Computed values

DFT-HSE06 gives a nanosheet of TiGaCl6 (titanium gallium chloride) in R3, #146 (N = 2 layers) a calculated electronic band gap of 2.13 eV.
DFT-HSE06 gives Al2 B1 N4 Sc1 in P-42m, #111 a calculated electronic band gap of 3.61 eV.
DFT-PBE gives the (110) surface of TiPtSi in F-43m (6.3 Å film) a calculated electronic band gap of 0.00 eV.
PW91 gives the (0 1 0) facet of O4 Si1 Sn1 in Cmmm, #65 (6.5 Å thin film) a calculated electronic band gap of 1.48 eV.
DFT-HSE06 predicts that the (11-20) facet of Ga1 In2 P2 Sb1 in P3m1, #156 (8.5 Å thin film) has a calculated electronic band gap of 1.53 eV.
HSE06@PBE gives the (1 0 0) facet of S1 Se2 Te1 Zn4 in I-42m, #121 (5.7 Å thin film) a calculated electronic band gap of 3.07 eV.
DFT (LDA) gives the (1 1 1) facet of gold (Au) in Im-3m, #229 (9.4 Å thin film) a calculated electronic band gap of 0.00 eV. Experiment gives bulk Au (Fm-3m) a band gap of 0 eV (a metal, no gap).
revPBE predicts that the (0 1 0) facet of AuAg intermetallic in Pmmn, #59 (6.1 Å thin film) has a calculated electronic band gap of 0.00 eV.